First-principles data

| Compound | Symmetry | Functional | Remark | Atomic volume [Å³ per atom] | experiment |
|---|---|---|---|---|---|
| tetragonal TaCo₅Al₄ | P4/mmm | MACE-MPA-0 (machine-learned potential) | - | 12.1 | - |
| orthorhombic LaYCoIn | Cmc2₁ | PET-OMat-S (machine-learned potential) | - | 25.7 | - |
| rhombohedral LaYGa₂O₆ | R32 | PBEsol | - | 11.3 | - |
| tetragonal Pt₂Pd | I4/mmm | r²SCAN | - | 15.1 | - |
| NbMoO4 | I-4m2 | r²SCAN | - | 11.3 | - |
| tetragonal NiRhAgCu₃ | I4/mmm | SevenNet-0 (machine-learned potential) | - | 13.2 | - |
| monoclinic Cu₂HgSiTeS₃ | Cm | HSE06 | - | 21.5 | - |
| tetragonal Hf₂CrN₃ | I4/mmm | PBEsol | - | 10.7 | - |
| cadmium metagermanate ilmenite | - | AM05 | - | 11.5 | CdGeO3 (C2/c): volume 12.98 Å³/atom (diffraction) |
| hexagonal SrCuSb | P6₃/mmc | PET-OMat-S (machine-learned potential) | - | 26.4 | - |
| TiAl3Cu12 | Fmm2 | EAM (force field) | doubtful: it relaxed to a cell whose proportions differ from the given one's by over 8% | 13.3 | - |
| monoclinic Ti₂Co₃NiSi₂Ge₂ | C2 | r²SCAN | - | 13.1 | - |
| Re2SSe3 | P-1 | PET-MAD-S 1.6+D3(BJ) (machine-learned potential) | - | 20.4 | - |
| monoclinic ordered WS₁.₄Se₀.₆ | Cm | r²SCAN+D3(BJ) | - | 18.8 | - |
| monoclinic AgCuAlGaSe₄ | Pm | r²SCAN | - | 23.2 | - |
| tetragonal HfTaFe₂Ga₁₀ | I4/mmm | PBEsol | - | 15.5 | - |
| Y3ScIn2N6 | Pmmm | PBEsol | - | 13.2 | - |
| Ta6Ir5Ru3Al2 | I4mm | TM | - | 15.1 | - |
| UV2O6 | P-31m | r²SCAN | - | 11.4 | - |
| tetragonal AlO (aluminum(II) oxide) | I4/mmm | WC | - | 12.9 | - |
| tetragonal W₂RuNi | I4/mmm | r²SCAN+rVV10 | - | 13.8 | - |
| monoclinic AgAuO₂ | P2₁/m | rev-vdW-DF2 | - | 14.5 | - |
| Ba2SiO4 | P21/m | PBEsol | - | 17.4 | Ba2SiO4 (Pnma): volume 15.84 Å³/atom (diffraction) |
| Ta2BP | P63/mmc | PBEsol | - | 13.7 | - |